Simulation summary

In the lab, Ga2O3 (C2/m) shows a smallest direct gap of 4.9 eV (β, ARPES). When β-Ga2O3 (C2/m) is calculated with HSE06@PBE, the calculated direct gap E_g,dir is 3.696 eV. As measured, bulk InN (zincblende, F-43m) has a band gap of 0.61 eV (direct). When the (110) facet of zinc-blende InN (film 3.5 angstroms in thickness) is calculated with PBEsol, the calculated direct gap E_g,dir is 1.146 eV. We ran HSE06@PBE on a sheet of ZrSSe (P3m1) (5 layers) and found that its calculated direct gap E_g,dir is 2.234 eV. When the (010) facet of Be3MgO4 (Cm) (film 4.3 angstroms in thickness) is calculated with HSE06@PBE, the calculated direct gap E_g,dir is 5.302 eV. When a 2D slab of ordered ThSe0.5S2.5 (Pm) (1 ML) is calculated with HSEsol, the calculated direct gap E_g,dir is 2.930 eV. When the (0001) surface of Li3Bi (P63/mmc) (8.5 Å film) is calculated with HSE06, the calculated direct gap E_g,dir is 1.418 eV. We ran PBE on B2NP (R3m) and found that its calculated direct gap E_g,dir is 1.444 eV. We ran PBEsol on the (010) facet of ordered In0.5Al0.5P0.25As0.75 (Cm) (film 8.2 angstroms in thickness) and found that its calculated direct gap E_g,dir is 1.433 eV. Experimentally, bulk SZn (2H, P63mc) has a band gap of 3.91 eV (2 K, gap at Gamma). When the (11-20) facet of 2H-SZn (film 5.8 angstroms in thickness) is calculated with r2SCAN, the calculated direct gap E_g,dir is 3.292 eV. When the (010) facet of Hg2Te3Zn (Imm2) (film 13.3 angstroms in thickness) is calculated with HSE06, the calculated direct gap E_g,dir is 1.338 eV. We ran PBEsol on the (010) surface of Ge2STe (Cm) (4.0 Å film) and found that its calculated direct gap E_g,dir is 1.245 eV. When the (11-20) surface of Cd2SSe (P3m1) (6.4 Å film) is calculated with HSE06@PBE, the calculated direct gap E_g,dir is 2.650 eV. We ran HSE06 on the (10-10) facet of Pb2SeSnTe2 (P-3m1) (film 7.8 angstroms in thickness) and found that its calculated direct gap E_g,dir is 1.206 eV. When a 2D slab of beta-BrHfN (R-3m) (3 monolayers) is calculated with HSEsol, the calculated direct gap E_g,dir is 3.458 eV. We ran PBE on the (0001) facet of Cu3InO2 (R-3m) (film 9.8 angstroms in thickness) and found that its calculated direct gap E_g,dir is 0.242 eV. Experiment gives CSi (F-43m) a smallest direct gap of 6.0 eV (3C, 298 K). We ran PBE+D3 on 3C-CSi (F-43m) and found that its calculated direct gap E_g,dir is 4.532 eV. When bulk Te (P3121) is measured, the band gap is 0.34 eV (298 K). We ran HSE06 on the (0001) facet of Te-I (film 6.0 angstroms in thickness) and found that its calculated direct gap E_g,dir is 1.422 eV. When bulk ZnGeN2 (Pna21) is measured, the band gap is 3.3 eV (approximate value). We ran PBEsol on the (100) surface of orthorhombic ZnGeN2 (Pna21) (13.6 Å film) and found that its calculated direct gap E_g,dir is 1.101 eV. When a slab cut parallel to the (110) plane of GaN (approx. thickness 10 Å, Sc instead of the outermost Ga) is calculated with PBE, the calculated direct gap E_g,dir is 1.434 eV. In experiments on CdI2 (P63mc), the smallest direct gap is 3.8 eV (at an unstated temperature, by optical reflectivity, on a single crystal). When a 2D slab of 6H-CdI2 (P-3m1) (3 monolayers) is calculated with HSE06+D3(BJ), the calculated direct gap E_g,dir is 3.363 eV. We ran MS2 on the (100) facet of ordered Sn0.5Ge0.5O2 (P-42_1m) (film 9.3 angstroms in thickness) and found that its calculated direct gap E_g,dir is 1.800 eV. When ordered Mg0.4Cd0.2Hg0.4S0.4Te0.6 (Cm) is calculated with HSE06, the calculated direct gap E_g,dir is 1.349 eV. Measurements on Si (Fd-3m) find a smallest direct gap of 3.4 eV (300 K). When diamond cubic Si (Fd-3m) is calculated with PBE, the calculated direct gap E_g,dir is 2.563 eV. We ran HSE06 on the (11-20) facet of ordered Cd0.5Hg0.5S (R3m) (film 6.3 angstroms in thickness) and found that its calculated direct gap E_g,dir is 2.167 eV.